Ba₂SnTiSe₆ (space group Pmm2) / DFT-PBE / density ρ: 4.868 g/cm³ / mean nearest-neighbor separation: 2.672 angstrom / cell length a: 4.939 angstrom / unit-cell edge length b: 9.984 angstrom / c lattice constant: 6.330 angstrom / average Sn-site bond length (6 nearest neighbors): 2.884 angstrom
SrH4As2O8 (space group P-1) / DFT-PBE / density ρ: 3.304 g/cm³ / mean nearest-neighbor separation: 1.371 angstrom / cell length a: 5.983 angstrom / unit-cell edge length b: 8.111 angstrom / c lattice constant: 8.883 angstrom / average Sr-site bond length (8 nearest neighbors): 2.666 angstrom [experiment: a = 8.707, b = 7.872, c = 5.939 Å (diffraction, on the paper's own axes)]